Calculations on WRu2Zn in Fm-3m, No. 225 (pressurized to 2.5 GPa) with PET-OMat-S (machine-learned potential) yield a volume of 14.2 Å^3/atom.
With PET-MAD-S 1.6 (machine-learned potential), we obtain for Zr6Ti4ZnAg in I4/mmm, No. 139 a volume of 20.1 Å^3/atom.
With r2SCAN+rVV10, we obtain for TaAuAl in P-62m a volume of 16.7 Å^3/atom.
Calculations on MgScMoO4 in Imma, No. 74 with hybrid DFT (HSE06) yield a volume of 11.3 Å^3/atom.
Calculations on TiPt2S5Se in P3m1, No. 156 with r2SCAN+D3(BJ) yield a volume of 19.4 Å^3/atom.
With HISS, we obtain for V4FeMo3 in Fmmm, No. 69 a volume of 13.4 Å^3/atom.
Calculations on Mo2SiGe3 in Amm2 with PET-MAD-S 1.6 (machine-learned potential) yield a volume of 14.6 Å^3/atom.
When Sb2Se2Te (R3m) is measured, the volume is 28.79 Å³/atom (diffraction). With SevenNet-l3i5+D3(BJ) (machine-learned potential), we obtain for Sb2Se2Te in R3m, No. 160 a volume of 27.7 Å^3/atom.
With DFT (LDA), we obtain for ZrMoS3Te in P3m1, No. 156 a volume of 20.4 Å^3/atom.
Calculations on Sr2RuCdO6 in C2/m, No. 12 with hybrid DFT (HSE06) yield a volume of 13.4 Å^3/atom.
Calculations on Na4BaP2 in R-3m, No. 166 with DFT-PBEsol yield a volume of 24.8 Å^3/atom.
Calculations on GeSi3 in Pmma (-1% uniaxial strain along [100]) with Tersoff (force field) yield a volume of 20.5 Å^3/atom.